Computed values

Within r2SCAN meta-GGA, Cs2RbRhCl6 in Fm-3m (+4.5% shear strain between [110] and [001]) (remark: without LO-TO splitting) is found to have a top optical phonon of 323 cm-1.
Within r²SCAN+D3(BJ), Ga4Te3Se in Pm ([100], [010] shear strain component = +1.5%) (remark: without LO-TO splitting) is found to have a top optical phonon of 291 cm-1.
Within r2SCAN meta-GGA, MgCd4S2Se3 in R3m (remark: without LO-TO splitting) is found to have a top optical phonon of 322 cm-1.
Within DFT-LDA, PtPd2In in P4/mmm (remark: without LO-TO splitting) is found to have a top optical phonon of 207 cm-1.
Fe2BiNbO6 in R3 was studied in r²SCAN+rVV10 (remark: without LO-TO splitting), where its top optical phonon equals 670 cm-1.
Ta2VMoC4 in R3m was studied in SevenNet-l3i5 (machine-learned potential) (remark: without LO-TO splitting), where its top optical phonon equals 680 cm-1.
Within DFT (PBEsol), KCd2InSe2S2 in Fmm2 (remark: without LO-TO splitting) is found to have a top optical phonon of 317 cm-1.
In experiments on BeTe (F-43m), the highest zone-centre phonon is 461 cm⁻¹ (film, Raman scattering). Within r2SCAN meta-GGA, beryllium telluride in P4_2/mnm (+2% strain along [110], no Poisson relaxation) (remark: without LO-TO splitting) is found to have a top optical phonon of 494 cm-1.
Within DFT (PBEsol), HfSSe in Pnma (remark: without LO-TO splitting) is found to have a top optical phonon of 307 cm-1.
Within DFT (PBEsol), CeFeGe3 in I4mm (under uniaxial strain of +2% in the [001] direction) (remark: without LO-TO splitting) is found to have a top optical phonon of 328 cm-1.
Within r2SCAN meta-GGA, CaB2HfO6 in R-3c (-1.2% isotropic strain within the (0001) plane) (remark: without LO-TO splitting) is found to have a top optical phonon of 1267 cm-1.
Within HSE06 hybrid DFT, CsNa2Bi in Pmmn (-1% uniaxial strain along [010]) (remark: without LO-TO splitting) is found to have a top optical phonon of 182 cm-1.